Calculated properties

compound & space group & system & theory & remark & result & measured \\
\hline
Cd2ZnBe7Te10 & P-4m2 & temperature: 300 & r2SCAN+rVV10 & - & r2SCAN BTE lattice thermal conductivity along c at 300 K 2.87 W/(m K) & - \\
La2AuGe3 & P-6m2, hexagonal & - & r2SCAN & - & volumetric mass density 7.96 g/cc; E_compound − E_competing phases 22 meV/atom; atomization energy per atom 4.69 eV atom⁻¹; DOS(EF) 0.38 per eV per atom & - \\
calcite-type TiBO3 & - & - & r2SCAN, at 300 K with vibrations & - & V(300 K) from r2SCAN with phonon contributions 9.50 Å3/atom & volume = 9.42 Å³/atom (diffraction) \\
AuAlO2 & R-3m & temperature: 300 & r2SCAN & - & r2SCAN BTE lattice thermal conductivity along c at 300 K 35.21 W/(m K) & - \\
L12 TiAl3 & Pm-3m, cubic & - & r2SCAN & - & volumetric mass density 3.45 g/cc; E_compound − E_competing phases 33 meV/atom; atomization energy per atom 4.27 eV atom⁻¹; DOS(EF) 0.55 per eV per atom & TiAl3 (I4/mmm): density = 3.35 g/cm³ \\
Cu7SnS8(110) surface & F-43m, cubic & - & r2SCAN & - & specific surface energy 0.43 J/m^2 & - \\
NaSc3S4 & R-3m & (01-15) surface & r2SCAN & - & specific surface energy 0.67 J/m^2 & - \\
BaCaMgWN4 & P2_1/c, monoclinic & - & r2SCAN & - & magnetic moment per atom 0.00 μB per atom & - \\
orthorhombic ZnGeN2 & - & - & a thermal average over PBEsol's bands (fitted to HSE06's) & - & n-type conductivity effective mass from HSE06 bands 0.224 m0 & - \\
ordered In0.5Al0.5TeI0.5Br0.5 & P3m1, trigonal & - & HSE06 & - & calculated bandgap energy 2.07 eV & - \\
Al5C3N & P63/mmc & - & r2SCAN & - & bulk modulus B 180 GPa & - \\
NaSc3O3N & Pm-3m, cubic & - & r2SCAN & - & energy width ΔE of the transparent range above the lowest plasmon resonance 1.88 eV; spectral bandwidth of optical hyperbolicity 0.00 eV; C*ab 66; CIELAB lightness 50; redness (a*) 46; CIE 1976 colour parameter b* 48 & - \\
Hf6Al7 & R-3m & - & r2SCAN & - & volumetric mass density 8.89 g/cc; E_compound − E_competing phases -12 meV/atom; atomization energy per atom 5.40 eV atom⁻¹; DOS(EF) 0.39 per eV per atom & - \\
NaCaI3 & Fddd & - & Boltzmann equation in r2SCAN & - & relative coherence contribution to the lattice thermal conductivity at 300 K (BTE, r2SCAN) 21.00 %; r2SCAN Boltzmann-transport lattice thermal conductivity anisotropy (highest/lowest direction) at 300 K 1.51; 300 K lattice thermal conductivity (LTC) in the lowest-κ direction from r2SCAN Boltzmann transport calculations 0.43 W/(m K); mean fractional phonon linewidth at T = 300 K from r²SCAN Boltzmann transport calculations 5.90 %; average κL (r2SCAN, 300 K) 0.53 W/(m K) & - \\
YSc2O4(130) surface & Cmcm, orthorhombic & - & r2SCAN & - & electron work function 2.64 eV & - \\
Mo3Si4 & I4/mmm, tetragonal & - & r2SCAN & - & spectral bandwidth of optical hyperbolicity 0.00 eV; C*ab 3; CIELAB lightness 75; redness (a*) -1; CIE 1976 colour parameter b* 2; smallest eigenvalue of the plasma frequency tensor 2.41 eV & - \\
CsCl-type TiFe & - & wavelength: 633, thickness: 10 & r2SCAN, for the best-conducting or the mean polarisation & above a zero of ε1 at 0.59 eV that is too damped to count & first plasmon energy Ep (best-conducting or mean polarisation) 10.27 eV & - \\
TaRe5Te8 & P1, triclinic & temperature: 600, bands: hse06, carriers: holes, doping: 19 & r2SCAN's bands fitted to HSE06's (with spin-orbit coupling) & - & Eg of the adopted band structure in HSE06 with spin-orbit interaction 0.70 eV & - \\
MgMn2Se2S & P3m1, trigonal & temperature: 300 & Boltzmann equation in r2SCAN & without scattering by spins & Tr(κL)/3 at 300 K from DFT (r2SCAN) and the Boltzmann transport equation 7.98 W/(m K); lowest directional κL at 300 K (r2SCAN) 5.89 W/(m K); κL,max/κL,min (r2SCAN, 300 K) 1.5 & - \\
VO2F(010) surface & Cc, monoclinic & - & r2SCAN & - & VBM depth below vacuum 8.72 eV & - \\
CuHg3O4 & C2/c & - & r2SCAN+U & - & thermal-conductivity-weighted median phonon mean free path Λ50 at 300 K (Boltzmann transport, r2SCAN with Hubbard U) 7.4 nm; four-phonon scattering fraction for heat-carrying modes at 300 K from the Boltzmann transport equation with r2SCAN+U 14.0 % & - \\
Sn2SeS & Pmc21 & (001) surface & r2SCAN & - & specific surface energy 0.13 J/m^2 & - \\
Ag2CdGeS4 & P-42m, tetragonal & temperature: 900, bands: hse06, carriers: holes, doping: 19 & strained cells' stresses (r2SCAN) & - & longitudinal (P-wave) modulus fed into AMSET 82 GPa & - \\
LiSc3C(210) surface & Pm-3m, cubic & - & r2SCAN & - & specific surface energy 1.30 J/m^2 & - \\